DFT results

Compound; Space group; System; Theory; Remark; Result; experiment
CsRbLiCdF6; F-43m; -; MS0; doubtful: the cell and its end members may not have kept one structure; mixing energy relative to Rb2LiCdF6 and Cs2LiCdF6 in the Fm-3m structure 4.859 meV per atom; -
Nb2CSi; P63/mmc; -; rev-vdW-DF2; doubtful: it includes the strain energy of another functional's geometry; E_form -0.6 eV per atom; -
MnPt3Sb8; R-3; (0001) surface, 11.1 Å film; DFT-PBEsol; not the ground state; "DOS within ~0.2 eV of EF 0.556 states/eV per atom; DOS spin polarization near EF -11.78 %; largest local spin magnetic moment μ_spin 2.953 μB"; -
Pd9Ca2Sb4; P-3m1; neutral V_Ca, relative to the pure elements, supercell of 45 atoms; MACE-MPA-0 (machine-learned potential); -; formation enthalpy 2.5 eV; -
CdVI4; C2/m; atomically thin sheet, 1 ML; rVV10; -; E_form -0.8 eV per atom; -
Co5RhRu2; P3m1; -; DFT-PBEsol; doubtful; E_form 0.1 eV per atom; -
triclinic WCuO4; P-1; Nb_W, on 1 of 4 sublattice sites; GAM; "not the ground state; doubtful: it includes the strain energy of another functional's geometry"; substitution energy E_sub -0.3 eV; -
Cu2ThBa2Se5; C2/m; -; SevenNet-0 (machine-learned potential); without LO-TO splitting; highest-frequency Γ mode without LO–TO splitting 168 cm⁻¹; -
Al3La12Mg; P4/mmm; neutral V_Al (site 1 of 2), 32-site supercell; DFT-r2SCAN; -; DOS within ~0.4 eV of EF 1.297 states/eV per atom; -
Ge2As2Te5; P-3m1; Ag_Te (next to 3 As), on 1 of 20 sublattice sites; rev-vdW-DF2; -; substitution energy E_sub 1.1 eV; -
Al3RhCa2; R-3m; neutral V_Rh, relative to the pure elements, supercell of 24 atoms; PET-OMat-S (machine-learned potential); -; formation enthalpy 2.3 eV; -
NbLaO4; I41/a; Hf_Nb, Hf doping level: 12.5%; DFT-HSE06; -; "calculated width of the largest electronic gap close to EF 5.328 eV; calculated E_gap (HOMO-LUMO) 0.000 eV; total magnetic moment per cell 1 μB; largest local spin magnetic moment μ_spin 0.150 μB"; undoped NbLaO4 (monoclinic fergusonite, C2/c): band gap 4.35 eV (powder, UV-vis diffuse reflectance)
Pd2Si; P31m; Co substituting for Si (site 2 of 2), 1 in 9; MACE-MPA-0 (machine-learned potential); -; substitution energy E_sub 2.4 eV; -
CuIr; -; (110) surface slab, ~8 Å slab cut parallel to the {110} planes of the tetragonal parent structure; DFT-PBEsol; -; "cell parameter a 3.825 angstrom; b 7.007 angstrom; mean distance to the closest neighbouring atom 2.513 angstrom; height difference Δz between the highest and lowest atoms 5.628 angstrom"; -
CoHgC4N4Se4; I-4; B_C, B doping level: 12.5%; BLYP+U; -; "total magnetic moment per cell 7 μB; largest local spin magnetic moment μ_spin 2.791 μB"; -
TlLaSeTe; R3m; -; MVS; -; conduction-band effective mass 1.17 m_0; -
AgAu6Mg; P-6m2; Li_Au (site 2 of 2), on 1 of 18 sublattice sites; DFT-PBEsol; -; substitution energy E_sub -0.9 eV; -
FeHf4Si; P4/mcc; (101) face, 8.2 Å slab; DFT-PBEsol; -; E_surf 2.2 J/m^2; -
CdFrP; P4/nmm; (100) face, 9.0 Å slab; N12-SX; -; calculated smallest valence-to-conduction band gap at the same k-point 0.868 eV; -
Ni3La2Si2; C2/m; -; DFT-PBEsol; -; Debye temperature from elastic constants 295.5 K; -
SnMnS4; -; atomically thin sheet; DFT-PBEsol; doubtful: the moment doesn't fit the electron count, so bands are partly filled on this k-mesh; largest local spin magnetic moment μ_spin 2.805 μB; -
Nb11Hf; Cmmm; -; PBEsol+DMFT; -; "largest screened d-shell local moment in the paramagnetic phase 0.162 μB; largest equal-time local magnetic moment of any d shell 1.752 μB; quasi-particle mass in units of the bare band mass 1.114"; -
TaHfK2O6; Fm-3m; neutral V_Hf, 40-site supercell; DFT-r2SCAN; -; DOS within ~0.4 eV of EF 0.761 states/eV per atom; -
Pd2SbTe3; P-3; Nb substituting for Sb, 1 in 6; DFT-HSE06; -; DOS within ~0.4 eV of EF 0.391 states/eV per atom; -